First-principles data

| Formula | Symmetry | Theory | Rigidity modulus [GPa] | Elastic modulus (E) [GPa] | Poisson's ratio (μ) | Density [g/cc] | Bulk modulus −V(∂P/∂V) [GPa] | A^U | experimental value |
|---|---|---|---|---|---|---|---|---|---|
| Y2NiRhGa4 | Amm2 | r2SCAN meta-GGA | 44.2 | 116 | 0.31 | 7.26 | 97.0 | 1.3 | - |
| Zr4Ni3Pt | Pmm2 | r2SCAN meta-GGA | 43.0 | 118 | 0.37 | 8.84 | 154 | 3.2 | - |
| Sc7CBr12 | R3 | r2SCAN+rVV10 | 23.8 | 57.5 | 0.21 | 4.35 | 32.7 | 0.02 | - |
| Cd4Be3Si3O12Se | P-43n | r2SCAN meta-GGA | 43.9 | 118 | 0.34 | 4.47 | 122 | 0.12 | - |
| Ba2Sc2O5 | C2/c | r2SCAN meta-GGA | 27.4 | 72.2 | 0.32 | 4.66 | 58.6 | 2.0 | - |
| LuMoO4 | C2/c | r2SCAN+U | 79.7 | 208 | 0.30 | 7.90 | 173 | 0.21 | - |
| AgNiAlF6 | P-31c | r2SCAN+U | 20.5 | 55.4 | 0.35 | 4.35 | 55.5 | 1.2 | - |
| HfZr3CN3 | Pm-3m | r2SCAN meta-GGA | 175 | 429 | 0.23 | 8.62 | 261 | 0.15 | - |
| MgNiPt2 | P4/mmm | r2SCAN meta-GGA | 81.9 | 214 | 0.30 | 13.9 | 181 | 0.90 | - |
| Mg5Pd6P | Cmmm | r2SCAN meta-GGA | 25.7 | 71.4 | 0.39 | 7.13 | 109 | 7.4 | - |
| BiNbF10 | P-1 | r2SCAN+rVV10 | 11.9 | 28.8 | 0.21 | 4.62 | 15.2 | 0.58 | - |
| SrPd4CuIn2 | R-3m | r2SCAN meta-GGA | 14.0 | 39.5 | 0.41 | 8.62 | 70.0 | 13 | - |
| YRh4ZnGa2 | P4/mmm | r2SCAN meta-GGA | 72.1 | 190 | 0.32 | 9.85 | 174 | 0.04 | - |
| Sc3Ru3Ga2B | P-62m | r2SCAN meta-GGA | 78.9 | 202 | 0.28 | 7.25 | 152 | 0.06 | - |
| TbCo2Ge2 | I4/mmm | r2SCAN meta-GGA | 73.9 | 185 | 0.25 | 8.86 | 124 | 0.14 | - |
| V2Ir3Pt3 | Pm | r2SCAN meta-GGA | 133 | 348 | 0.31 | 18.5 | 302 | 0.16 | - |
| Na2AuSn3 | P63/mmc | r2SCAN meta-GGA | 20.1 | 51.9 | 0.29 | 6.49 | 40.1 | 0.49 | - |
| Cu2ZnB2O6 | P21/c | r2SCAN meta-GGA | 39.2 | 101 | 0.29 | 4.61 | 36.4 | 7.7 | - |
| Sc2ZrRh | P4/mmm | r2SCAN meta-GGA | 34.5 | 92.4 | 0.34 | 5.84 | 95.6 | 0.68 | - |
| Y2PdPtAl4 | Amm2 | r2SCAN meta-GGA | 57.8 | 145 | 0.26 | 6.41 | 95.5 | 0.64 | - |
| Cu3AlS4 | I-42m | r2SCAN meta-GGA | 24.1 | 66.3 | 0.38 | 4.01 | 88.6 | 2.0 | - |
| HoB4 | P4/mbm | r2SCAN meta-GGA | 149 | 353 | 0.19 | 6.92 | 187 | 0.46 | density 6.87 g/cm³ (X-ray lattice parameters), bulk modulus 177.7 GPa (powder, 295 K, diamond-cell XRD to 10 GPa) |
| LuFe4B | P6/mmm | r2SCAN meta-GGA | 93.3 | 235 | 0.26 | 8.89 | 161 | 0.02 | - |
| La4AsTeSe2 | P2/m | r2SCAN+rVV10 | 37.0 | 94.3 | 0.27 | 6.37 | 69.6 | 2.2 | - |